DFT results

With DFT (r2SCAN), we obtain for KTP-type thallium titanyl phosphate (on the r2SCAN+rVV10 structure) an electronic permittivity of 4.26. Calculations on åkermanite (dicalcium magnesium disilicate) with r²SCAN0 yield an electronic permittivity of 2.58. Calculations on spinel zinc chromite with hybrid DFT (HSE06) yield an electronic permittivity of 4.35. Calculations on LiGaO2 in Pna21 (on the r2SCAN structure) with r²SCAN with independent particles and r²SCAN's gap yield an electronic permittivity of 3.17. In experiments on LiGaO2 (Pna21), the electronic permittivity is 2.93 (along b, by spectroscopic ellipsometry). Calculations on Ba(N3)2 in P21/m with DFT (PBE) yield an electronic permittivity of 2.99. With hybrid DFT (HSE06), we obtain for dysprosium gallium garnet in Ia-3d, No. 230 an electronic permittivity of 3.67. Calculations on villiaumite (sodium fluoride) (on the r2SCAN+rVV10 structure) with DFT (r2SCAN) yield an electronic permittivity of 1.82. As measured, it has an electronic permittivity of 1.74 (NaCl structure, square of refractive index). Calculations on scheelite SrWO4 in I41/a (on the r2SCAN+D4 structure) with DFT (r2SCAN) yield an electronic permittivity of 3.36.